Compound, Space group, Case, Functional, Result, observed
ilmenite-type MgGeO3, R-3, "(10-11) surface, 12.3 Å film", GGA-PBEsol, calculated energy band gap 2.5 eV, "bulk MgGeO3 (Pbca): optical gap 5.68 eV (polycrystal, 295 K, diffuse reflectance)"
Lu4NO3, Pm-3m, -, r²SCAN, a-axis length 4.682 Å; ρ_calc 12.33 g/cm^3; average nearest-neighbor distance 2.341 Å; average nearest-neighbor distance around N (CN = 6) 2.341 Å, -